Computed values

compound	space group	system	experiment	method	remark	result
Au2LaPd3	P6/mmm, hexagonal	-	-	DFT (PBEsol)	-	volume 18.9 Å³/atom
AsFTe	P3m1, trigonal	-	-	rVV10	doubtful: it relaxed to a cell whose proportions differ from the given one's by over 8%	lowest optical phonon at the zone centre (negative if imaginary) 64.52 cm⁻¹
MnMo2W	F-43m, cubic	-	-	HSE06 hybrid DFT	-	lowest optical phonon at the zone centre (negative if imaginary) 141.3 cm⁻¹
CGe3Si2	P3m1, trigonal	(11-20) plane strained biaxially by +2.4%	-	SG4	-	volume 18.5 Å³/atom
LiSrAs	P4/nmm	-	-	r²SCAN+SOC	-	energy of formation -1.21 eV/atom
1T-tantalum(IV) selenide	-	ε_[11-20] = -1.6%, uniaxial	unstrained TaSe2 (P63/mmc): volume = 21.58 Å³/atom (diffraction)	HSE06+D3(BJ)	-	volume 20.0 Å³/atom
Ge2MgYZn	P3m1, trigonal	-	-	DFT-LDA	-	volume 20.4 Å³/atom
AsBeCs	P63/mmc, hexagonal	-	-	DFT (PBEsol)	-	lowest optical phonon at the zone centre (negative if imaginary) 41.38 cm⁻¹